Computed values

With RPBE, we obtain for nickelphosphide (trinickel phosphide) a spin moment of Ni of 0.00 μB.

Calculations on CdI2-type nickel ditelluride with PBE0 yield a spin moment of Ni of 0.67 μB.

With rVV10, we obtain for AlTiNi2 (Fm-3m) a spin moment of Ni of 0.00 μB.

Calculations on gamma′-Ni3Al (Pm-3m) with revTPSS yield a spin moment of Ni of 0.30 μB. Experimentally, it has an ordered moment of 0.075 μB (cubic Cu3Au type (L1_2), for Ni, magnetisation).

Calculations on Ni13Nd3B2 (P6/mmm) with LAK (remark: 4f moments left out) yield a spin moment of Ni of 0.77 μB.

With MS2, we obtain for Ni3S4 (Fd-3m) a spin moment of Ni of 0.93 μB.

With rev-vdW-DF2, we obtain for Heusler Ni2MnSn (Fm-3m) a spin moment of Ni of 0.23 μB and a spin moment of Mn of 3.48 μB.

With r²SCAN+D3, we obtain for Ni2MnGa (Fm-3m) a spin moment of Ni of 0.55 μB and a spin moment of Mn of 3.62 μB. Experiment gives it an ordered moment of 0.24 μB (L2_1, for Ni, extrapolated to 0 K by fit, polarised neutron scattering) and an ordered moment of 2.74 μB (L2_1, for Mn, extrapolated to 0 K, polarised neutron scattering).

Calculations on GaVNi2 (Fm-3m) with r²SCANh yield a spin moment of Ni of 0.06 μB and a spin moment of V of 0.84 μB.

With HSEsol, we obtain for MnCoNiLi3O6 (C2) a spin moment of Ni of 1.66 μB and a spin moment of Mn of 2.60 μB.

With DFT (r2SCAN), we obtain for InTiNi2 (Fm-3m) a spin moment of Ni of 0.00 μB and a spin moment of Ti of 0.00 μB.

Calculations on Ni3TeO6 (trinickel tellurate) (R3) with revPBE+D3 (remark: D3 may have made this false) yield a spin moment of Ni of 1.50 μB. As measured, it has an ordered moment of 1.93 μB (for Ni, taken as equal on the three Ni sites, at 1.5 K, by neutron diffraction, on a powder).

Calculations on LaNiO2 (P4/mmm) with HSEsol yield a spin moment of Ni of 1.07 μB.

With HSE06+D3, we obtain for inverse spinel NFO (Imma) (remark: D3 may have made this false) a spin moment of Ni of 1.66 μB and a spin moment of Fe of 3.98 μB. In experiments on NiFe2O4 (inverse spinel, Fd-3m), the ordered moment is 2.22 μB (for Ni, neutron diffraction) and the ordered moment is 4.86 μB (for Fe, tetrahedral A site, neutron diffraction).

Calculations on CdCl2-type nickel diiodide with DFT (PBE) yield a spin moment of Ni of 1.26 μB. Measurements on it find an ordered moment of 1.6 μB (for Ni, at 4.2 K).

With DFT (PBEsol), we obtain for bunsenite (nickel monoxide) a spin moment of Ni of 1.29 μB. As measured, it has an ordered moment of 2.2 μB (for Ni, 300 K, magnetic X-ray scattering).

Calculations on CdCl2-type NiCl2 (R-3m) with vdW-DF2 yield a spin moment of Ni of 1.49 μB. When it is measured, the ordered moment is 2.11 μB (for Ni).

Calculations on Ni3(BO3)2 (trinickel diborate) (Pnnm) with PBE+D3 (remark: D3 may have made this false) yield a spin moment of Ni of 1.54 μB.

Calculations on BaNiF4 (Cmc21) with r²SCAN+D3 yield a spin moment of Ni of 1.68 μB. Experiment gives it an ordered moment of 1.96 μB (for Ni, 4.2 K, powder neutron diffraction).

With MS2, we obtain for olivine lithium nickel phosphate a spin moment of Ni of 1.66 μB. In experiments on LiNiPO4 (Pnma), the ordered moment is 2.2 μB (olivine, for Ni).

Calculations on calcite-type nickel(II) carbonate with vdW-DF3-opt2 yield a spin moment of Ni of 1.52 μB. Measurements on it find an ordered moment of 1.9 μB (for Ni, at 4.5 K, by neutron diffraction, on a powder).

Calculations on NiSO4 (Cmcm) with revTPSS yield a spin moment of Ni of 1.63 μB. As measured, NiSO4 (Cmcm) has an ordered moment of 2.1 μB (CrVO4 type, for Ni, neutron diffraction).

With rVV10, we obtain for Ni (nickel) (Fm-3m) a spin moment of Ni of 0.66 μB. When Ni (Fm-3m) is measured, the ordered moment is 0.6 μB (fcc, for Ni, 0 K, neutron diffraction).

Calculations on γ-nickel(II) orthosilicate with vdW-DF-cx yield a spin moment of Ni of 1.54 μB. When Ni2SiO4 (Pnma) is measured, the ordered moment is 2.08 μB (for Ni, 2 K, neutron powder diffraction).